DFT results

Calculations on tetragonal lanthanum oxide fluoride with r2SCAN yield a ΔE$_f$ of -4.1 eV/atom. As measured, LaOF (R-3m) has a formation enthalpy of -1211 kJ/mol (powder, 298 K, oxide melt drop solution calorimetry).
Calculations on orthorhombic SrAgO$_2$ (Cmcm, no. 63) with r2SCAN yield a mass loss as O$_2$ in the first decomposition step of 3.5 %.
With r2SCAN+U+rVV10, we obtain for triclinic MnSbF$_8$ (P$\bar{1}$, no. 2) a calculated direct band gap of 1.77 eV.
With r2SCAN+rVV10, we obtain for Rb5(AsO4)(ClO4)2 (R3m) a volume per atom of 18 Å^3/atom.
With r2SCAN, we obtain for hexagonal U$_3$Co$_{13}$B$_2$ (P6/mmm, no. 191) a ΔE$_f$ of -0.1 eV/atom.
Calculations on La2NiRuO6 (P21/c) (double counting: following, kelvin: 1200) with PBEsol+DMFT at 1200 K yield a minimum of the magnetic-ion character at the VBM and at the CBM (DMFT, 0 if gapless or if the gap is set by a wide band) of 73 %.
Calculations on NaTaNi2Sb2 (R3m) with PBEsol yield a net magnetization of 0.0 μB per atom.
With r2SCAN, we obtain for HfMoSi (P-62m) a ΔE$_f$ of -0.7 eV/atom.
Calculations on hexagonal MgAu$_6$Ga$_2$ (P$\bar{6}$2m, no. 189) with PBE yield a net magnetization of 0.0 μB per atom.
With r2SCAN+rVV10, we obtain for trigonal Gd$_3$CNH$_2$ (P$\bar{3}$m1, no. 164) a ΔE$_f$ of -0.9 eV/atom.
Calculations on orthorhombic Cu$_2$MgTiS$_4$ (Pmn2$_1$, no. 31) with r2SCAN yield a ρ$_{calc}$ of 3.46 g/cm^3 and an atomisation energy per atom of 4.32 eV/atom.
With r2SCAN, we obtain for tetragonal EuCo$_2$P$_2$ (I4/mmm, no. 139) a ρ$_{calc}$ of 7.15 g/cm^3, an atomisation energy per atom of 4.59 eV/atom and a D(E$_F$) of 0.63 per eV per atom.
With PBEsol+DMFT at 600 K with a fixed double counting, paramagnetic, we obtain for orthorhombic Mn$_2$CoGe$_2$ (Pmma, no. 51) (double counting: fixed, kelvin: 600) a gap in the paramagnetic DMFT spectral function of 0.0 eV, a largest persistent on-site moment along one axis in the paramagnetic DMFT solution of 3.2 μ_B and a max. local √⟨m_z²⟩ (DMFT) of 3.43 μ_B.
With HSE06, we obtain for rhombohedral SrCeN$_2$ (R$\bar{3}$m, no. 166) a calculated E$_{gap}$ of 2.1 eV.
With r2SCAN, we obtain for monoclinic LiCu$_2$F$_4$ (C2/m, no. 12) a calculated E$_{gap}$ of 0.0 eV.
With r2SCAN, we obtain for RaBa3Ta2O9 (P3) a volume per atom of 17 Å^3/atom.
With HSE06, we obtain for RbAuSe2 (Pmmm) a calculated direct band gap of 1.56 eV, a ρ$_{calc}$ of 5.58 g/cm^3 and an energy above the convex hull of competing phases of 29 meV per atom.
With r2SCAN, we obtain for cubic Rb$_2$NaIrBr$_6$ (Fm$\bar{3}$m, no. 225) (ISPIN = 1) a ΔE$_f$ of -1.3 eV/atom.
Calculations on cubic Cs$_2$AuInCl$_6$ (Fm$\bar{3}$m, no. 225) with HSE06 yield a calculated E$_{gap}$ of 0.7 eV.
Calculations on rhombohedral CdHfF$_6$ (R$\bar{3}$, no. 148) with r2SCAN+U yield a ρ$_{calc}$ of 4.89 g/cm^3 and an energy above the convex hull of competing phases of 22 meV per atom.
Calculations on tetragonal PdBi (I4$_1$/a, no. 88) with r2SCAN yield a volume per atom of 21 Å^3/atom. In the lab, PdBi (P63/mmc) shows a volume of 22.04 Å³/atom (diffraction).
Calculations on trigonal Tl$_2$LuYO$_4$ (P3m1, no. 156) with r2SCAN yield a calculated E$_{gap}$ of 2.1 eV.
With PBE, we obtain for monoclinic CsFeO(SeO$_3$) (P2$_1$, no. 4) a calculated direct band gap of 1.48 eV.
Calculations on monoclinic LiMnBO$_3$ (lithium manganese borate) (Cc, no. 9) with r2SCAN+U yield a volume per atom of 10 Å^3/atom. When LiMnBO3 (P-6) is measured, the volume is 10.11 Å³/atom (diffraction).